At the r2SCAN+U level, SrCaVO4 in C2, #5 shows an average volume per atom of 12.6 Å3/atom.

When BaMnSb2 (I4/mmm) is measured, the volume is 31.22 Å³/atom (diffraction). According to PBE, BaMnSb2 in P4/nmm has an average volume per atom of 30.5 Å3/atom.

At the r2SCAN level, AgMg2AlS4 in Pmn2_1, #31 shows an average volume per atom of 22.0 Å3/atom.

As measured, KAuO2 (Pmmm) has a volume of 15.75 Å³/atom (diffraction). At the r2SCAN level, potassium aurate(III) in I4_1/a, #88 shows an average volume per atom of 16.1 Å3/atom.